Computed values

* corundum-type V₂O₃ (space group R3̄c): BLYP shear modulus (isotropic average) 93.7 GPa, E (polycrystalline average) 242 GPa, isotropic Poisson's ratio 0.292, elastic stiffness coefficient c11 291 GPa, elastic stiffness coefficient c12 123 GPa, elastic stiffness coefficient c13 151 GPa; vs measured: shear modulus = 80.18 GPa (α-Al2O3 type (trigonal), single crystal, 273 K, Hill average, ultrasonic pulse), Poisson's ratio = 0.294 (α-Al2O3 type (trigonal), single crystal, 298 K, Hill average, ultrasonic pulse), C11 = 256 GPa (high-temperature metallic phase, 273 K), C12 = 71.5 GPa (high-temperature metallic phase, 298 K), C13 = 150 GPa (high-temperature metallic phase, 273 K)
* orthorhombic CsPbBr3 (space group Pnma): r2SCAN+D3 shear modulus (isotropic average) 7.05 GPa, E (polycrystalline average) 18.9 GPa, isotropic Poisson's ratio 0.337, elastic stiffness coefficient c11 30.8 GPa, elastic stiffness coefficient c12 13.0 GPa, elastic stiffness coefficient c13 18.4 GPa; vs measured: Young's modulus = 15.8 GPa
* CeRhAs (space group Pnma): r2SCAN shear modulus (isotropic average) 31.9 GPa, E (polycrystalline average) 86.8 GPa, isotropic Poisson's ratio 0.362, elastic stiffness coefficient c11 113 GPa, elastic stiffness coefficient c12 55.1 GPa, elastic stiffness coefficient c13 72.7 GPa
* β1-Ni₃Si: PBE0 shear modulus (isotropic average) 114 GPa, E (polycrystalline average) 295 GPa, isotropic Poisson's ratio 0.294, elastic stiffness coefficient c11 348 GPa, elastic stiffness coefficient c12 184 GPa, elastic stiffness coefficient c13 184 GPa; vs measured: Young's modulus = 139.3 GPa
* NaCl-type YbS: SCAN shear modulus (isotropic average) 55.7 GPa, E (polycrystalline average) 133 GPa, isotropic Poisson's ratio 0.197, elastic stiffness coefficient c11 191 GPa, elastic stiffness coefficient c12 14.7 GPa, elastic stiffness coefficient c13 14.7 GPa
* 3C-GaP: BLYP shear modulus (isotropic average) 49.3 GPa, E (polycrystalline average) 118 GPa, isotropic Poisson's ratio 0.197, elastic stiffness coefficient c11 113 GPa, elastic stiffness coefficient c12 40.8 GPa, elastic stiffness coefficient c13 40.8 GPa; vs measured: shear modulus = 56.5 GPa, Young's modulus = 140 GPa, Poisson's ratio = 0.31 (single crystal), C11 = 141.2 GPa (single crystal, 300 K), C12 = 62 GPa (cubic)
* monticellite (CaMgSiO4) (space group Pnma): vdW-DF3-opt2 shear modulus (isotropic average) 56.8 GPa, E (polycrystalline average) 145 GPa, isotropic Poisson's ratio 0.275, elastic stiffness coefficient c11 151 GPa, elastic stiffness coefficient c12 77.2 GPa, elastic stiffness coefficient c13 60.4 GPa; vs measured: shear modulus = 55.2 GPa (monticellite (olivine), single crystal, 298 K, isotropic average)
* brownmillerite Ca₂Fe₂O₅: vdW-DF2 shear modulus (isotropic average) 47.0 GPa, E (polycrystalline average) 124 GPa, isotropic Poisson's ratio 0.319, elastic stiffness coefficient c11 178 GPa, elastic stiffness coefficient c12 86.0 GPa, elastic stiffness coefficient c13 77.6 GPa
* Cr (space group Im3̄m): LDA shear modulus (isotropic average) 136 GPa, E (polycrystalline average) 356 GPa, isotropic Poisson's ratio 0.304, elastic stiffness coefficient c11 571 GPa, elastic stiffness coefficient c12 168 GPa, elastic stiffness coefficient c13 168 GPa; vs measured: shear modulus = 115 GPa (handbook value), Young's modulus = 290 GPa (bcc, 293 K), Poisson's ratio = 0.209 (polycrystal), C11 = 350 GPa (single crystal, 293 K), C12 = 67.8 GPa (single crystal, 293 K)
* tetragonal zircon BiVO4 (space group I41/amd): PBE+U shear modulus (isotropic average) 35.6 GPa, E (polycrystalline average) 96.1 GPa, isotropic Poisson's ratio 0.352, elastic stiffness coefficient c11 173 GPa, elastic stiffness coefficient c12 39.6 GPa, elastic stiffness coefficient c13 81.7 GPa
* Cr3Si-type Mo₃Si: r2SCAN+rVV10 shear modulus (isotropic average) 143 GPa, E (polycrystalline average) 365 GPa, isotropic Poisson's ratio 0.275, elastic stiffness coefficient c11 509 GPa, elastic stiffness coefficient c12 151 GPa, elastic stiffness coefficient c13 151 GPa; vs measured: Young's modulus = 294.2 GPa (293 K), C11 = 505 GPa (single crystal, nanoindentation)
* chalcopyrite ZnSnP2 (space group I-42d): optB86b-vdW shear modulus (isotropic average) 39.0 GPa, E (polycrystalline average) 98.3 GPa, isotropic Poisson's ratio 0.261, elastic stiffness coefficient c11 103 GPa, elastic stiffness coefficient c12 51.9 GPa, elastic stiffness coefficient c13 51.2 GPa
* perovskite KMgF3 (space group Pm-3m): r2SCAN shear modulus (isotropic average) 53.5 GPa, E (polycrystalline average) 131 GPa, isotropic Poisson's ratio 0.228, elastic stiffness coefficient c11 155 GPa, elastic stiffness coefficient c12 42.8 GPa, elastic stiffness coefficient c13 42.8 GPa; vs measured: shear modulus = 48.8 GPa, Poisson's ratio = 0.233 (cubic perovskite, 293 K, Hill average of single-crystal elastic constants, ultrasonic pulse), C11 = 138.5 GPa (298 K, ultrasonic pulse superposition), C12 = 44.1 GPa (298 K, ultrasonic pulse superposition)
* L12 Ni₃Al: PBEsol shear modulus (isotropic average) 97.0 GPa, E (polycrystalline average) 251 GPa, isotropic Poisson's ratio 0.295, elastic stiffness coefficient c11 274 GPa, elastic stiffness coefficient c12 170 GPa, elastic stiffness coefficient c13 170 GPa; vs measured: shear modulus = 77.8 GPa (L1_2), Young's modulus = 203.1 GPa (L1_2), Poisson's ratio = 0.305 (polycrystal, 298 K), C11 = 224.3 GPa (cubic, single crystal), C12 = 149 GPa
* filled skutterudite LaRu₄P₁₂: revPBE+D3 shear modulus (isotropic average) 108 GPa, E (polycrystalline average) 272 GPa, isotropic Poisson's ratio 0.256, elastic stiffness coefficient c11 328 GPa, elastic stiffness coefficient c12 115 GPa, elastic stiffness coefficient c13 115 GPa
* orthorhombic Cr₃C₂: r2SCAN+D3 shear modulus (isotropic average) 172 GPa, E (polycrystalline average) 418 GPa, isotropic Poisson's ratio 0.215, elastic stiffness coefficient c11 361 GPa, elastic stiffness coefficient c12 150 GPa, elastic stiffness coefficient c13 156 GPa; vs measured: shear modulus = 182 GPa (polycrystal, ultrasonic interferometry), Young's modulus = 400 GPa (orthorhombic, approximate value), Poisson's ratio = 0.26 (polycrystal, ultrasonic interferometry)